{"formula": "C2H3AgN6O2", "sg": "P2_1/c, #14", "xc": "r²SCAN+rVV10", "formation energy from the elements [eV atom⁻¹]": 0.07}
{"formula": "CoV6Ge", "sg": "Pm-3, #200", "xc": "r²SCAN", "DOS(EF) [per eV per atom]": 1.25}
{"formula": "Pd4YAs2", "sg": "Cmmm, #65", "xc": "r²SCAN", "R at λ = 450 nm [%]": 47, "R at λ = 550 nm [%]": 51, "R at λ = 633 nm [%]": 54, "R at λ = 650 nm [%]": 55}
{"formula": "GdI3·9H2O", "sg": "Pmmn, #59", "expt.": "volume 13.04 Å³/atom (diffraction)", "xc": "r²SCAN+rVV10", "average volume per atom [Å³ per atom]": 12.6}
{"formula": "La4AuC", "sg": "C2/c", "xc": "r²SCAN", "average Bader volume of La [Å³]": 29.8, "average Bader volume of Au [Å³]": 38.8, "average Bader volume of C [Å³]": 18.4}
{"formula": "La2Cu3Ga5", "sg": "Ibam", "xc": "r²SCAN", "La-5d N(EF) per eV per La atom": 0.76, "La-4f N(EF) per eV per La atom": 0.075, "Cu-3d N(EF) per eV per Cu atom": 0.12, "Ga-4s N(EF) per eV per Ga atom": 0.032, "Ga-4p N(EF) per eV per Ga atom": 0.31}
{"formula": "RuMnCrGe", "sg": "F-43m, #216", "xc": "r²SCAN", "real part of the dielectric constant at a wavelength of 633 nm": 13, "ε″(633 nm)": 19}
{"formula": "Ga2PdCa", "sg": "Cmcm, #63", "xc": "r²SCAN", "Ca-3d N(EF) per eV per Ca atom": 0.31, "Pd-4d N(EF) per eV per Pd atom": 0.19, "Ga-4s N(EF) per eV per Ga atom": 0.061, "Ga-4p N(EF) per eV per Ga atom": 0.46}